DFT results

Rh3Pt2Ni (C2/m) | PBEsol | atomic volume: 13.6 Å3/atom
Ir3PtCu2 (P4mm) | r2SCAN | atomic volume: 13.6 Å3/atom
Fe3Co2Mn (#164) | MACE-MPA-0 (machine-learned potential) | atomic volume: 11.5 Å3/atom
TiTa4Mo (#216) | PET-OMat-S (machine-learned potential) | atomic volume: 18.6 Å3/atom
W2TiS5Te (#8), ε_biax = -1% in the (001) plane | HSE06+D3 | atomic volume: 19.6 Å3/atom
Be6CdHgSe8 (#216) | MACE-MPA-0 (machine-learned potential) | atomic volume: 20.5 Å3/atom
TlSe-type InGaSe2 (I4/mcm), +2.4% uniaxial strain along [110] | HISS | atomic volume: 26.3 Å3/atom
MnAl2TiO6 (R3), +1% biaxial strain in the (0001) plane | r2SCAN+rVV10 (remark: not the ground state) | atomic volume: 9.5 Å3/atom
La2SeH4 (#166) | vdW-DF-C09 | atomic volume: 15.0 Å3/atom
4H-SiC (#186) | PBEsol | atomic volume: 10.4 Å3/atom; vs experimental value: SiC (R3m): volume 10.35 Å³/atom (diffraction)
Sr2GeF8 (#12) | r2SCAN | atomic volume: 14.8 Å3/atom
MgCo2AsP (I4mm) | PBEsol | atomic volume: 13.5 Å3/atom